compound, space group, case, theory, computed minimum direct energy gap [eV], observed
TaScBa2O6, P4/mmm, -, DFT-HSE06, 2.531, "TaScBa2O6 (Fm-3m): band gap 4.66 eV (powder, diffuse reflectance)"
WSSe, -, 2D form, HSE03, 2.198, -